Simulation summary

Na6STeCl2 (C2, #5) | PBE | mass per unit volume 2.109 g/cc | nearest-neighbor distance averaged over all atoms 2.736 Å | a 7.598 Å | cell length b 7.143 Å | cell length c 10.72 Å | cell angle beta (conventional cell) 93.96 °
GaAlAs2 (F-43m) | PBE | mass per unit volume 4.303 g/cc | nearest-neighbor distance averaged over all atoms 2.487 Å | a 11.50 Å
FeLiK2F6 (P-3m1, #164) | PBE | mass per unit volume 2.828 g/cc | nearest-neighbor distance averaged over all atoms 2.160 Å | a 5.838 Å | cell length c 5.073 Å | average nearest-neighbor distance at the 12-coordinate K site 3.031 Å
AlBiO3 (R3m, #160) | PBE+D3(BJ) | mass per unit volume 8.433 g/cc | nearest-neighbor distance averaged over all atoms 1.951 Å | a 5.371 Å | cell length c 6.715 Å | min. NN distance for Bi 2.290 Å [experiment: AlBiO3 (perovskite, R3c): density 8.201 g/cm³ (from unit-cell volume)]
LaAs (P63/mmc), at 1 GPa | PBEsol | mass per unit volume 6.179 g/cc | nearest-neighbor distance averaged over all atoms 3.052 Å | min. NN distance for La 3.040 Å
Re2W (P-3m1, #164) | PBEsol | mass per unit volume 20.47 g/cc | nearest-neighbor distance averaged over all atoms 2.746 Å | a 2.772 Å | cell length c 13.56 Å | average nearest-neighbor distance at the 12-coordinate Re site 2.765 Å
AlGa2P3 (Cmc2_1, #36), ordering with Cmc21 symmetry, 56% of pairs unlike | PBEsol | mass per unit volume 3.550 g/cc | nearest-neighbor distance averaged over all atoms 2.355 Å | a 3.843 Å | cell length b 19.96 Å | cell length c 6.327 Å
Li4CSe6O (P31m, #157) | PBE | mass per unit volume 3.924 g/cc | nearest-neighbor distance averaged over all atoms 2.194 Å | a 5.962 Å | cell length c 7.278 Å | average Se-site bond length (first coordination sphere) 1.947 Å
ordered In0.5Ga0.5Te (P6_3mc, #186) | PBE+D3(BJ) | mass per unit volume 5.642 g/cc | nearest-neighbor distance averaged over all atoms 2.690 Å | a 4.178 Å | cell length c 17.12 Å | average nearest-neighbor distance at the 3-coordinate Te site 2.768 Å
ordered HgS0.25Se0.75 (Cm, #8) | LDA | mass per unit volume 8.187 g/cc | nearest-neighbor distance averaged over all atoms 2.578 Å | a 15.72 Å | cell length b 4.252 Å | cell length c 7.355 Å | cell angle beta (conventional cell) 117.9 °
Mg4GeSiO8 (C2/m, #12) | PBE | mass per unit volume 3.753 g/cc | nearest-neighbor distance averaged over all atoms 1.885 Å | a 10.21 Å | cell length b 5.893 Å | cell length c 5.843 Å | cell angle beta (conventional cell) 124.9 °
NbTaTiC3 (P3m1, #156) | LDA | mass per unit volume 9.439 g/cc | nearest-neighbor distance averaged over all atoms 2.180 Å | a 3.100 Å | cell length c 7.563 Å | average nearest-neighbor distance at the 6-coordinate Ti site 2.166 Å
Cd3B2Si3C2 (P-6m2, #187) | PBE | mass per unit volume 5.273 g/cc | nearest-neighbor distance averaged over all atoms 2.155 Å | a 3.513 Å | cell length c 13.77 Å | average Si-site bond length (first coordination sphere) 2.075 Å
VTaO5 (Pmm2, #25) | PBEsol | mass per unit volume 5.738 g/cc | nearest-neighbor distance averaged over all atoms 1.803 Å | a 3.717 Å | cell length b 12.41 Å | cell length c 3.915 Å | average nearest-neighbor distance at the 6-coordinate V site 1.928 Å
Tl (P6_3/mmc, #194) | PBEsol (remark: doubtful) | mass per unit volume 11.87 g/cc [experiment: density 11.85 g/cm³ (α, hexagonal, 293 K)]
PtCo3Si8 (C2/m, #12) | PBEsol | mass per unit volume 6.237 g/cc | nearest-neighbor distance averaged over all atoms 2.300 Å | a 12.66 Å | cell length b 3.794 Å | cell length c 6.690 Å | cell angle beta (conventional cell) 98.61 °
yavapaiite-type BaGeP2O8 | PBEsol | mass per unit volume 4.235 g/cc | nearest-neighbor distance averaged over all atoms 1.668 Å | a 7.991 Å | cell length b 5.100 Å | cell length c 7.724 Å | cell angle beta (conventional cell) 94.97 °
beta-AlNi | PBE | mass per unit volume 5.876 g/cc | nearest-neighbor distance averaged over all atoms 2.505 Å | a 2.893 Å | average nearest-neighbor distance at the 12-coordinate Ni site 2.635 Å [experiment: density 5.9 g/cm³ (B2, approximate), a = 2.89 Å (CsCl type, phase in Cr-AlNi eutectic)]
ordered TiSe0.5Te1.5 (P3m1, #156) | PBE+D3(BJ) | mass per unit volume 6.209 g/cc | nearest-neighbor distance averaged over all atoms 2.698 Å | a 3.622 Å | cell length c 13.12 Å | average nearest-neighbor distance at the 6-coordinate Ti site 2.719 Å
NiTaSi2 (P4/mmm, #123) | PBEsol | mass per unit volume 9.334 g/cc | nearest-neighbor distance averaged over all atoms 2.612 Å | a 3.875 Å | cell length c 3.505 Å | average nearest-neighbor distance at the 12-coordinate Ta site 2.655 Å
In4BAs2Sb3 (R3m) | PBEsol | mass per unit volume 5.721 g/cc | nearest-neighbor distance averaged over all atoms 2.569 Å | a 4.300 Å | cell length c 53.58 Å | average nearest-neighbor distance at the 4-coordinate B site 2.489 Å
ScCu (Cmcm, #63) | PBEsol | mass per unit volume 5.271 g/cc | nearest-neighbor distance averaged over all atoms 2.648 Å | a 3.236 Å | cell length b 9.876 Å | cell length c 4.278 Å | average nearest-neighbor distance at the 13-coordinate Sc site 3.028 Å
Ga2AlP2Sb (Imm2) | PBEsol | mass per unit volume 4.244 g/cc | nearest-neighbor distance averaged over all atoms 2.425 Å | a 4.011 Å | cell length b 4.013 Å | cell length c 17.03 Å | average nearest-neighbor distance at the 4-coordinate P site 2.396 Å
rhombohedral NdOF (R-3m) | PBEsol | mass per unit volume 6.923 g/cc | nearest-neighbor distance averaged over all atoms 2.372 Å | a 3.910 Å | cell length c 19.48 Å | average nearest-neighbor distance at the 8-coordinate Nd site 2.415 Å [experiment: a = 3.955, c = 19.711 Å (powder X-ray diffraction); NdOF (phase not stated): density 6.69 g/cm³]
ZnPt5Si (P4/mmm, #123) | LDA | mass per unit volume 17.19 g/cc | nearest-neighbor distance averaged over all atoms 2.515 Å | a 3.868 Å | cell length c 6.901 Å | average nearest-neighbor distance at the 12-coordinate Zn site 2.759 Å
ScNb2VB4 (P1), P1 order with 50% unlike pairs | PBE | mass per unit volume 6.008 g/cc | nearest-neighbor distance averaged over all atoms 2.091 Å | a 4.652 Å | cell length b 6.227 Å | cell length c 6.618 Å
TiCuNaN2 (P-4m2, #115) | PBEsol | mass per unit volume 3.921 g/cc | nearest-neighbor distance averaged over all atoms 2.109 Å | a 3.531 Å | cell length c 5.515 Å | average nearest-neighbor distance at the 10-coordinate Na site 2.975 Å
FeMnP (P4/nmm, #129) | PBE | mass per unit volume 6.629 g/cc | nearest-neighbor distance averaged over all atoms 2.252 Å | a 3.557 Å | cell length c 5.612 Å | average nearest-neighbor distance at the 9-coordinate P site 2.398 Å
2H-SnS2 (P-3m1, #164) | PBE+D3(BJ) | mass per unit volume 4.505 g/cc | nearest-neighbor distance averaged over all atoms 2.584 Å | a 3.670 Å | cell length c 5.777 Å | min. NN distance for Sn 2.584 Å [experiment: density 4.5 g/cm³ (hexagonal), a = 3.638, c = 5.88 Å (CdI2 (brucite) type, one-layer hexagonal, single crystal, 300 K, single-crystal X-ray diffraction)]
BAlAsSb (Pmm2, #25) | PBE | mass per unit volume 4.584 g/cc | nearest-neighbor distance averaged over all atoms 2.311 Å | a 3.829 Å | cell length b 3.883 Å | cell length c 5.711 Å | average nearest-neighbor distance at the 4-coordinate B site 2.280 Å
Y2Ge2Te5 (P3m1, #156), ordering with P3m1 symmetry, 36% of pairs unlike | rVV10 | mass per unit volume 5.466 g/cc | nearest-neighbor distance averaged over all atoms 2.973 Å | a 4.293 Å | cell length c 36.58 Å
MnS2 (R-3m) | rev-vdW-DF2 | mass per unit volume 3.715 g/cc | nearest-neighbor distance averaged over all atoms 2.320 Å | a 3.271 Å | cell length c 17.23 Å | average nearest-neighbor distance at the 6-coordinate Mn site 2.320 Å [experiment: MnS2 (hauerite, Pa-3): density 3.4816 g/cm³ (X-ray)]